First-principles data

formula	symmetry	case	theory	remark	result	lab value
Au₃AgCu₄Sn₄	Amm2	-	DFT (r2SCAN)	-	density of states within about 0.4 eV of the Fermi level 0.298 states/eV per atom	-
CaMg₄Y	P-6m2	-0.8% biaxial strain in the (0001) plane	WC	-	density of states within about 0.4 eV of the Fermi level 0.824 states/eV per atom; energy relative to the unstrained cell 0.894 meV/atom; mean in-plane stress, positive in tension -0.707 GPa	-
TiMo2ReS8	Pmm2	+1% biaxial strain in the (010) plane, other dimensions held	PBE+D3(BJ)	-	density of states within about 0.4 eV of the Fermi level 0.439 states/eV per atom; energy relative to the unstrained cell 2.376 meV/atom; mean in-plane stress, positive in tension 2.294 GPa	-
ZrTiSi₄	C2/m	-	DFT-PBE	-	density of states within about 0.4 eV of the Fermi level 0.263 states/eV per atom	-
Sn₆SSe₃Te₂	C2/m	on the lattice of Ge6SSe3Te2	DFT (LDA)	-	density of states within about 0.4 eV of the Fermi level 0.173 states/eV per atom	-
Hf₄Zr₂C₃N₃	Cm	-2.4% biaxial strain in the (010) plane	RPBE	-	density of states within about 0.4 eV of the Fermi level 0.224 states/eV per atom	-
HfZr4NbN6	Cm	+1.5% biaxial strain in the (001) plane	DFT (r2SCAN)	-	density of states within about 0.4 eV of the Fermi level 0.352 states/eV per atom; energy relative to the unstrained cell 8.490 meV/atom; mean in-plane stress, positive in tension 7.914 GPa	-
CoAl	R-3m	spins ferromagnetic	DFT (r2SCAN)	-	density of states within about 0.4 eV of the Fermi level 0.671 states/eV per atom; spin polarisation near the Fermi level -51.78 %; largest spin moment on one atom 1.261 μB	-
Co₂Si	Pnnm	on the lattice of Pd2Si	DFT-PBEsol	-	density of states within about 0.4 eV of the Fermi level 1.292 states/eV per atom; spin polarisation near the Fermi level -55.41 %; largest spin moment on one atom 1.148 μB	-
CoNi₃Si₄	Pmc2₁	+2.4% biaxial strain in the (001) plane	DFT (r2SCAN)	-	density of states within about 0.4 eV of the Fermi level 0.292 states/eV per atom	-
La2CoIn5Ga5	I-4m2	+1% biaxial strain in the (100) plane	DFT (LDA)	-	density of states within about 0.4 eV of the Fermi level 0.411 states/eV per atom	-
Ta₃Mo₂CrN₆	C2/m	-0.75% biaxial strain in the (001) plane	DFT (r2SCAN)	-	density of states within about 0.4 eV of the Fermi level 0.348 states/eV per atom	-
FeGe₂	Fmmm	-2% biaxial strain in the (001) plane	DFT-PBE	-	density of states within about 0.4 eV of the Fermi level 0.514 states/eV per atom; largest spin moment on one atom 1.190 μB	unstrained FeGe2 (tetragonal Al2Cu type, I4/mcm): ordered moment 1.2 μB (for Fe)
NbW₃S₄Se₄	Pm	-	DFT (LDA)	doubtful	density of states within about 0.4 eV of the Fermi level 0.239 states/eV per atom	-
CoNiO₂	P2/m	-	DFT-PBE	doubtful	density of states within about 0.4 eV of the Fermi level 0.832 states/eV per atom	-
CrN	I4/mmm	+1.2% biaxial strain in the (001) plane	DFT-PBE	doubtful	density of states within about 0.4 eV of the Fermi level 0.479 states/eV per atom	-
W₃NbSSe₇	P3m1	-	PBE+D3(BJ)	-	density of states within about 0.4 eV of the Fermi level 0.217 states/eV per atom	-
ZrTiGe₂Si₂	P2	+0.5% biaxial strain in the (001) plane	DFT (LDA)	-	density of states within about 0.4 eV of the Fermi level 0.378 states/eV per atom	-
Hf₃AlC₂ MAX phase	P6₃/mmc	-	optB88-vdW	-	density of states within about 0.4 eV of the Fermi level 0.254 states/eV per atom	-
ZrWNi	Imma	spins alternating (110) planes	DFT-PBE	-	density of states within about 0.4 eV of the Fermi level 1.232 states/eV per atom; largest spin moment on one atom 0.000 μB; energy relative to the ferromagnetic start 2.04 meV per Ni atom	-
LaThW₂B₈	Amm2	+1.5% biaxial strain in the (001) plane	DFT (LDA)	-	density of states within about 0.4 eV of the Fermi level 0.260 states/eV per atom	-
W₂MoNbS₈	P3m1	at 4 GPa	rev-vdW-DF2	-	density of states within about 0.4 eV of the Fermi level 0.190 states/eV per atom	-
AuCuSn2	R3	-	DFT-PBE	-	density of states within about 0.4 eV of the Fermi level 0.370 states/eV per atom	-
lautite (CuAsS)	-	-	vdW-DF-cx	-	density of states within about 0.4 eV of the Fermi level 0.079 states/eV per atom	-
AuAg3Sn4	Pmma	-	DFT (LDA)	-	density of states within about 0.4 eV of the Fermi level 0.363 states/eV per atom	-
Ti₃SiS₈	C2/m	-	DFT-PBEsol	-	density of states within about 0.4 eV of the Fermi level 0.214 states/eV per atom	-
Na₉Ga₄	Cmcm	+1% biaxial strain in the (001) plane	DFT (r2SCAN)	doubtful	density of states within about 0.4 eV of the Fermi level 0.370 states/eV per atom	-
ScNbP2	Pmc21	-	DFT-PBE	-	density of states within about 0.4 eV of the Fermi level 0.561 states/eV per atom	-
W₃Mo₅N₈	P3m1	+3% biaxial strain in the (0001) plane	optB88-vdW	doubtful: the average over energy may be far from the value at the Fermi level itself, and can even change the other way	density of states within about 0.4 eV of the Fermi level 0.386 states/eV per atom	-
ScMn₄Al₈	I4/mmm	+1.5% uniaxial strain along [100], other dimensions held	DFT (r2SCAN)	-	density of states within about 0.4 eV of the Fermi level 0.571 states/eV per atom	-
SnSiGe₂	P31m	-1.5% biaxial strain in the (0001) plane	DFT-PBEsol	-	density of states within about 0.4 eV of the Fermi level 0.103 states/eV per atom; energy relative to the unstrained cell 5.421 meV/atom; mean in-plane stress, positive in tension -2.245 GPa	-
Ga₆NP₃Sb₂	P3m1	-	DFT-PBE	doubtful	density of states within about 0.4 eV of the Fermi level 0.085 states/eV per atom	-